Calculated properties

Crystal  Symmetry  Case  measured  Functional  Remark  Result
Mo4GaSe8  F-43m  +2.4% biaxial strain in the (110) plane  -  PBEsol  -  largest spin moment on one atom 0.149 μB; energy relative to the unstrained cell 6.744 meV/atom; mean in-plane stress, positive in tension 3.251 GPa
thortveitite-type manganese pyrophosphate  -  (100) biaxial strain, ε = +1%  -  AM05  -  largest spin moment on one atom 4.596 μB; energy relative to the unstrained cell 1.384 meV/atom; mean in-plane stress, positive in tension 1.926 GPa
CeTe3  -  sheet  -  PBE  -  largest spin moment on one atom 0.633 μB
BeCe2As2Te  P-6m2  -  -  r²SCAN  -  largest spin moment on one atom 0.987 μB
tetragonal Ca<sub>2</sub>CuFeO<sub>4</sub>  P4/mmm  (001) biaxial strain, ε = +3.6%  -  HSE06  -  largest spin moment on one atom 3.591 μB
monoclinic MnSbSe<sub>2</sub>I  C2/m  (001) biaxial strain, ε<sub>∥</sub> = +4.5%, ε<sub>⊥</sub> = 0  -  PBE  -  largest spin moment on one atom 4.356 μB; energy relative to the unstrained cell 23.56 meV/atom; mean in-plane stress, positive in tension 2.688 GPa
VOBr  -  sheet, -0.75% biaxial strain in its plane  -  HSE06  -  largest spin moment on one atom 1.883 μB
orthorhombic Mg<sub>3</sub>CoF<sub>8</sub>  Cmmm  (100) biaxial strain, ε<sub>∥</sub> = +2%, ε<sub>⊥</sub> = 0  -  PBEsol  -  largest spin moment on one atom 2.689 μB; mean in-plane stress, positive in tension 4.975 GPa
La2FeAlO6  Fm-3m  at 7.5 GPa  -  r²SCAN  -  largest spin moment on one atom 3.882 μB
hexagonal CaCo<sub>2</sub>Si<sub>3</sub>  P6/mmm  -  -  PBE  -  largest spin moment on one atom 0.000 μB
tetragonal TaRuCoIn  P4mm  -  -  PBE  doubtful  largest spin moment on one atom 0.424 μB; Drude plasma energy (along c) 2.082 eV; resistivity times mean free path, ρλ (along c) 29.48 10⁻¹⁶ Ω m²
tetragonal Hf<sub>2</sub>NbTiO<sub>8</sub>  P-4m2  -  -  PBEsol  -  largest spin moment on one atom 0.002 μB
rhombohedral cobalt metastannate  R-3  -  -  PBEsol+U  -  largest spin moment on one atom 2.672 μB
orthorhombic GdAu<sub>2</sub>Al  Pnma  -  -  PBE+U  -  largest spin moment on one atom 6.940 μB
monoclinic nickel gallium sulfide  C2/m  ε_[010] = +1%, uniaxial  -  rev-vdW-DF2  -  largest spin moment on one atom 1.069 μB; energy relative to the unstrained cell 0.547 meV/atom; uniaxial stress, positive in tension 1.010 GPa
trigonal SrMn<sub>2</sub>As<sub>2</sub>  P-3m1  (0001) biaxial strain, ε = +1.6%  SrMn2As2 (P-3m1): ordered moment = 3.6 μB (for Mn, give or take 0.2, at 5 K, by neutron diffraction, on a single crystal)  r²SCAN  -  largest spin moment on one atom 4.112 μB